Formula & Symmetry & Case & Method & Remark & Result & experimental value \\
\hline
trigonal Ru$_2$SiGe & #156 & - & PBEsol & - & energy of formation -0.48 eV/atom & - \\
monoclinic TlCu$_3$Se$_2$ & #12 & biaxial ε$_∥$ = -1.5%, (001) plane & PBEsol & - & energy relative to the unstrained cell 1.794 meV/atom; mean in-plane stress, positive in tension -1.012 GPa & - \\
rhombohedral Lu$_6$MoO$_{12}$ & - & - & PBEsol0 & - & elastic constant C33 303.9 GPa; elastic constant C44 85.56 GPa; Poisson's ratio (Hill average) 0.308; longitudinal speed of sound in a polycrystal 5.389 km/s; transverse speed of sound in a polycrystal 2.840 km/s; elastic Debye temperature 407.6 K & - \\
tetragonal TaNbWMo & #129 & - & r²SCAN & - & density of states within about 0.4 eV of the Fermi level 0.705 states/eV per atom; energy relative to the F-43m order -3.090 meV/atom & - \\
tetragonal Ce$_2$CuO$_4$ & #139 & - & PBEsol+SOC & - & density of states within about 0.2 eV of the Fermi level 1.321 states/eV per atom; largest spin moment on one atom 0.578 μB; largest orbital moment on one atom, in size 0.410 μB & - \\
tetragonal YO$_2$ & #141 & - & LDA & doubtful: it includes the strain energy of another functional's geometry & energy relative to the C2/m structure 603.7 meV/atom & - \\
rhombohedral CaSe & #166 & - & LAK & - & mean electron mass 0.37 m_e & - \\
cubic CsMnO$_2$ & #227 & - & LDA & - & density of states within about 0.2 eV of the Fermi level 0.549 states/eV per atom; spin polarisation near the Fermi level -3.93 %; largest spin moment on one atom 3.400 μB & - \\
trigonal NaAlW$_2$O$_8$ & #164 & - & PBEsol0 & - & onset of strong absorption (10 per μm) 7.139 eV; reflectance at 589 nm 8.243 %; refractive index at 589 nm 1.806; extinction coefficient at 589 nm 0.000; refractive index at 193 nm 2.244; extinction coefficient at 193 nm 0.000 & NaAlW2O8 (orthorhombic): refractive index 1.658 (at 589 nm, least principal value) \\
Ca3HfSnO7 & I4mm & - & WC & - & calculated band gap 2.95 eV & - \\
SeO3 & R-3c & - & PET-MAD-S 1.6 (machine-learned potential) & - & volume 9.4 Å³/atom & SeO3 (P-421c): volume 15.32 Å³/atom (diffraction) \\
tetragonal Cu$_8$Al & #139 & - & WC & - & density of states within about 0.2 eV of the Fermi level 0.317 states/eV per atom & - \\